Simulation summary

formula	space group	system	method	remark	result	measured
Al3B5N4As4	Cm, no. 8	on the lattice of Al3B5N4P4	optB88-vdW	doubtful: the average over energy may be far from the value at the Fermi level itself, and can even change the other way	density of states within about 0.4 eV of the Fermi energy 0.171 states/eV per atom	-
IrMoW2O8	Cmm2, no. 35	-	PBEsol	-	density of states within about 0.4 eV of the Fermi energy 0.513 states/eV per atom	-
GaSb	Pa-3	at 2 GPa	PBEsol	-	density of states within about 0.4 eV of the Fermi energy 0.175 states/eV per atom; enthalpy referenced to the hexagonal wurtzite (WZ) structure 40.54 meV per atom	-
TiHfGe2	Pmma, no. 51	-	AM05	-	density of states within about 0.4 eV of the Fermi energy 0.549 states/eV per atom	-
Mo2Re2S7Se	P3m1	+4.5% biaxial strain in the (0001) plane	PBE+D3(BJ)	-	density of states within about 0.4 eV of the Fermi energy 0.462 states/eV per atom; strain energy 35.99 meV per atom; average in-plane stress (σ_xx + σ_yy)/2 (tensile > 0) 7.181 GPa	-
V3TiO8	Cm, no. 8	-2.4% biaxial strain in the (001) plane	rSCAN	-	density of states within about 0.4 eV of the Fermi energy 0.251 states/eV per atom; degree of spin polarisation around E_F 99.66 %; maximum site-projected spin moment 1.235 μ_B	-
Ni8As6BiSb	Fmm2, no. 42	+3% uniaxial strain along [001], other dimensions held	PBE	-	density of states within about 0.4 eV of the Fermi energy 0.638 states/eV per atom; strain energy 6.726 meV per atom; uniaxial tensile stress (negative in compression) 4.489 GPa	-
Zr2Ti4NbN7	R-3m	+1.5% biaxial strain in the (0001) plane	PBE	-	density of states within about 0.4 eV of the Fermi energy 0.415 states/eV per atom; strain energy 6.515 meV per atom; average in-plane stress (σ_xx + σ_yy)/2 (tensile > 0) 6.624 GPa	-
L12 Pt3Zn	Pm-3m, no. 221	-	r2SCAN	-	density of states within about 0.4 eV of the Fermi energy 0.765 states/eV per atom	-
Ga4Cr	C2/m, no. 12	+1% biaxial strain in the (001) plane	PBEsol	-	density of states within about 0.4 eV of the Fermi energy 0.506 states/eV per atom; maximum site-projected spin moment 2.648 μ_B	-
ScMg	R-3m, no. 166	-	WC	-	density of states within about 0.4 eV of the Fermi energy 1.073 states/eV per atom	-
CoMoB	Pnma, no. 62	-0.5% biaxial strain in the (010) plane	PBE	-	density of states within about 0.4 eV of the Fermi energy 0.553 states/eV per atom; strain energy 0.778 meV per atom; average in-plane stress (σ_xx + σ_yy)/2 (tensile > 0) -2.456 GPa	-
TiMoSe3Te	P21/m, no. 11	on the lattice of HfTiSe3Te	revPBE	-	density of states within about 0.4 eV of the Fermi energy 0.433 states/eV per atom	-
Zn3O4	Fd-3m	on the lattice of Ni3O4	r2SCAN	-	density of states within about 0.4 eV of the Fermi energy 0.740 states/eV per atom	-
iodine (I)	-	2D form	rev-vdW-DF2	-	density of states within about 0.4 eV of the Fermi energy 0.658 states/eV per atom	-
NiCoRu2Si8	C2/m, no. 12	+2% biaxial strain in the (001) plane	revPBE	-	density of states within about 0.4 eV of the Fermi energy 0.238 states/eV per atom	-
Mo3TaS8	P-6m2, no. 187	-	GFN1-xTB (tight binding)	doubtful: it relaxed to a cell whose proportions differ from the given one's by over 8%	density of states within about 0.4 eV of the Fermi energy 0.215 states/eV per atom	-
Al2Nb3Ti3C4	P-3m1, no. 164	-3% biaxial strain in the (10-10) plane	PBE	-	density of states within about 0.4 eV of the Fermi energy 0.316 states/eV per atom; strain energy 32.07 meV per atom; average in-plane stress (σ_xx + σ_yy)/2 (tensile > 0) -13.18 GPa	-
TiTaNb5N7	I4mm	+3.6% shear strain between [001] and [100]	PBEsol	-	density of states within about 0.4 eV of the Fermi energy 0.447 states/eV per atom	-
InCuNi	P3m1, no. 156	at 5 GPa	revPBE	-	density of states within about 0.4 eV of the Fermi energy 0.488 states/eV per atom	-
Pt4S3Se5	P3m1, no. 156	+2.4% biaxial strain in the (0001) plane, other dimensions held	rev-vdW-DF2	-	density of states within about 0.4 eV of the Fermi energy 0.265 states/eV per atom; strain energy 15.92 meV per atom; average in-plane stress (σ_xx + σ_yy)/2 (tensile > 0) 5.261 GPa	-
MoC2	P63/mmc, no. 194	-	vdW-DF	-	density of states within about 0.4 eV of the Fermi energy 0.233 states/eV per atom	-
MnZn3	P4/mmm	-	revPBE	-	density of states within about 0.4 eV of the Fermi energy 0.423 states/eV per atom; maximum site-projected spin moment 3.094 μ_B	MnZn3 (α): ordered moment 2.5 μB (for Mn, neutron diffraction)
SnIn3Au2Pd2	Amm2, no. 38	-	WC	-	density of states within about 0.4 eV of the Fermi energy 0.341 states/eV per atom	-
Mo4CrVN6	P3m1, no. 156	-	PBE	-	density of states within about 0.4 eV of the Fermi energy 0.564 states/eV per atom	-
C14 Mn2Ta	-	-	revTPSS	-	density of states within about 0.4 eV of the Fermi energy 1.398 states/eV per atom	-
TiZrTa2O8	Pmm2, no. 25	-	RPBE+U	doubtful	density of states within about 0.4 eV of the Fermi energy 0.330 states/eV per atom; degree of spin polarisation around E_F -0.28 %	-
NbTaN2	P321, no. 150	-1.5% uniaxial strain along [1-100]	PBE	-	density of states within about 0.4 eV of the Fermi energy 0.116 states/eV per atom	-
orthorhombic MnCoSi	Pnma	-	PBE	-	density of states within about 0.4 eV of the Fermi energy 0.650 states/eV per atom; degree of spin polarisation around E_F -24.78 %; maximum site-projected spin moment 2.932 μ_B	ordered moment 2.6 μB (for Mn, 4.2 K, neutron diffraction)
ReW3Se2Te6	Pm, no. 6	-	r2SCAN+D3(BJ)	-	density of states within about 0.4 eV of the Fermi energy 0.297 states/eV per atom	-
W4SeTe7	Pm, no. 6	+3% biaxial strain in the (001) plane	r2SCAN	-	density of states within about 0.4 eV of the Fermi energy 0.288 states/eV per atom	-
NiFeO2	C2/m, no. 12	-0.75% uniaxial strain along [010]	PBEsol	doubtful	density of states within about 0.4 eV of the Fermi energy 0.724 states/eV per atom	-